Computed values

* orthorhombic germanium(II) sulfide, ultrathin sheet, 1L nanosheet: PBE0@PBE conduction band minimum below the vacuum level 2.70 eV [lab value: GeS (Pnma): electron affinity = 4.11 eV (photoemission ionisation energy minus band gap)]
* Ge2SbAlSe5 (P3m1), ultrathin sheet, 1L nanosheet: DFT (r2SCAN) (remark: doubtful) conduction band minimum below the vacuum level 5.01 eV